When Sb incorporated on the Se sublattice (Sb_{Se}) (site 7 of 8) in ordered Hf0.5Zr0.5SnSe4 (P3m1, #156) (1 in 32) is calculated with BEEF-vdW (remark: doubtful: the moment doesn't fit the electron count, so bands are partly filled on this k-mesh), the total magnetization of the cell is 0.738 μ_B and the maximum local spin moment is 0.135 μ_B.

When Nb incorporated on the Sc sublattice (Nb_{Sc}) in intermetallic ScCuIn (P63/mmc, #194) (1 in 12) is calculated with DFT-PBEsol, the density of states within about 0.4 eV of the Fermi energy is 0.649 states/eV per atom.

When a (11-20)-oriented surface of indium aluminum oxide InAlO3 (R3c, #161) (10.3 Å film) is calculated with r2SCAN+D3(BJ)-ATM (remark: doubtful: it includes the strain energy of another functional's geometry), the surface energy per unit area is 1.70 J m⁻².

We ran WC on Se substituting for Si in 2H-SiC (P63mc) (1 in 18) (remark: doubtful: it includes the strain energy of another functional's geometry) and found that its energy of substitution is 5.87 eV.

We ran DFT-PBEsol on a (100)-oriented surface of intermetallic TiRhPtAu (I-4m2, #119) (9.9 Å film) and found that its surface energy per unit area is 2.32 J m⁻².

We ran DFT-r2SCAN on Mg incorporated on the Ag sublattice (Mg_{Ag}) (next to 12 Ag) in intermetallic PtAg3 (P-6m2, #187) (8.33% Mg) and found that its density of states within about 0.4 eV of the Fermi energy is 0.379 states/eV per atom.

We ran DFT-PBEsol on P incorporated on the S sublattice (P_{S}) (site 1 of 2) in yttrium copper sulfide YCuS2 (P212121, #19) (1 in 16) and found that its energy of substitution is 2.16 eV.

We ran DFT-HSE06 on neutral antisite Sc on the Zn sublattice (Sc_{Zn}) in scandium zinc chromium oxide ScZnCrO4 (Imma, #74) (28-atom cell) (remark: doubtful) and found that its total magnetization of the cell is 0.000 μ_B and its maximum local spin moment is 2.792 μ_B.

When a (11-20)-oriented surface of BeZn3S2Se2 (R3m, #160) (7.6 Å film) is calculated with DFT-HSE06, the average nearest-neighbour interatomic distance is 2.245 Å, the distance between the top and bottom atomic planes of the slab is 6.512 Å and the shortest interatomic distance is 2.006 Å.

We ran DFT-HSE06 on a (11-20)-oriented surface of molybdenum cobalt nickel silicide Mo2CoNiSi2 (R3m, #160) (7.7 Å film) and found that its density of states within about 0.2 eV of the Fermi energy is 0.561 states/eV per atom.

We ran DFT-r2SCAN on Li incorporated on the Ti sublattice (Li_{Ti}) in intermetallic Ti3Ni4 (R-3, #148) (1 in 12) and found that its unit-cell parameter a is 11.13 Å, its unit cell dimension c is 5.008 Å, its average distance from the dopant site to its 10 nearest neighbors is 2.602 Å and its ΔV_atom/V_atom is -1.086 %.

When SrS3 (P-421m) is calculated with DFT-HSE06, the unit-cell parameter a is 6.736 Å, the unit cell dimension c is 3.964 Å, the ρ_calc is 3.394 g/cm^3, the average nearest-neighbour interatomic distance is 2.320 Å and the shortest interatomic distance is 2.060 Å.

We ran DFT-r2SCAN on a (001)-oriented surface of intermetallic Ru2Ni (Cmcm, #63) (6.3 Å film) and found that its surface energy per unit area is 2.53 J m⁻².

When HfSn2SiO8 (Immm, #71) is calculated with DFT-PBEsol, the computed widest DOS gap near the Fermi level E_F is 2.072 eV and the computed HOMO-LUMO energy gap ΔE_HL is 2.072 eV.

We ran DFT-PBEsol on a (001)-oriented surface of hafnium antimonide Hf2Sb (I4/mmm, #139) (18.9 Å film) and found that its work function φ is 4.17 eV.

We ran HISS on SrHf29Si18 (Cm) and found that its density of states within about 0.4 eV of the Fermi energy is 0.357 states/eV per atom.

We ran HISS on an atomically thin sheet of ScBiSb2Se6 (Cm, #8) (2 layers) and found that its computed electronic band gap is 0.94 eV.

When neutral antisite Nb on the Pt sublattice (Nb_{Pt}) (next to 3 Nb and 9 Pt) in intermetallic NbPt7 (C2/m, #12) (32-atom cell) is calculated with DFT-HSE06, the density of states within about 0.4 eV of the Fermi energy is 0.514 states/eV per atom.

We ran DFT-r2SCAN on In incorporated on the Cr sublattice (In_{Cr}) in C15 NbCr2 (1 in 16) and found that its density of states within about 0.4 eV of the Fermi energy is 0.883 states/eV per atom.

When the iron nickel boride FeNi3B2 (C2, #5) is calculated with DFT-HSE06 (remark: doubtful: it includes the strain energy of another functional's geometry), the ΔH_f is -0.19 eV atom⁻¹.

We ran HISS on a (110)-oriented surface of indium gallium arsenide InGa2As3 (C2221, #20) (16.5 Å film) and found that its E_vac − E_VBM is 5.14 eV.

When In substituting for Ta (3-fold site) in Ba5Ta4O15 (P-3m1) (1 in 4) is calculated with r2SCAN+rVV10, the energy of substitution is 9.30 eV.

When an atomically thin sheet of BSe (P-3m1, #164) (3 layers) is calculated with HSE06+D3, the m_e* is 0.33 m0.

We ran PET-MAD-S 1.6 (machine-learned potential) on ScNb2B6 (P6/mmm) and found that its elastic constant C44 is 218.4 GPa, its isotropic Poisson ratio (VRH) is 0.140, its longitudinal acoustic velocity (polycrystalline average) is 8.813 km s⁻¹, its shear sound speed (polycrystalline) is 5.701 km s⁻¹ and its θ_D from the mean sound velocity is 881.2 K.

When ordered ZrNi2In0.5Ga0.5 (P-3m1, #164) is calculated with DFT-HSE06, the computed electronic band gap is 0.00 eV.

When Sb incorporated on the Si sublattice (Sb_{Si}) in MgCu2SiS4 (Pmn21, #31) (1 in 4) is calculated with DFT-r2SCAN, the unit-cell parameter a is 7.596 Å, the b is 6.486 Å, the unit cell dimension c is 6.254 Å, the average distance from the dopant site to its 4 nearest neighbors is 2.514 Å and the ΔV_atom/V_atom is 3.349 %.

We ran DFT-r2SCAN on the hafnium vanadium antimonide Hf6VSb2 (P-62m, #189) and found that its ΔH_f is -0.37 eV atom⁻¹.

We ran MACE-MPA-0 (machine-learned potential) on Al incorporated on the Mn sublattice (Al_{Mn}) in intermetallic MnGa4 (Im-3m, #229) (1 in 8) and found that its energy of substitution is 2.67 eV.

When fergusonite LaNbO4 (C2/c) is calculated with DFT-HSE06, the unit-cell parameter a is 7.399 Å, the b is 11.57 Å and the unit cell dimension c is 5.238 Å. As measured, LaNbO4 (C2/c) has a = 7.358, b = 11.538, c = 5.213 Å (single crystal, single-crystal X-ray diffraction, on the paper's own axes).

We ran HISS on a (010)-oriented surface of zinc titanium oxide ZnTiO3 (Cmc21, #36) (6.8 Å film) and found that its computed smallest direct gap is 4.704 eV. Measurements on bulk ZnTiO3 (R-3) find a band gap of 3.06 eV.

When Ag incorporated on the Mg sublattice (Ag_{Mg}) in intermetallic MgY4Ga3 (P4/mmm, #123) (1 in 4) is calculated with DFT-r2SCAN, the unit-cell parameter a is 5.089 Å, the unit cell dimension c is 7.233 Å, the average distance from the dopant site to its 8 nearest neighbors is 3.088 Å and the ΔV_atom/V_atom is -0.510 %.

We ran DFT-HSE06 on a (010)-oriented surface of intermetallic CrPd2Au6 (C2/m, #12) (6.0 Å film) (remark: not the ground state; doubtful) and found that its spin polarization P close to the Fermi level is 5.89 %.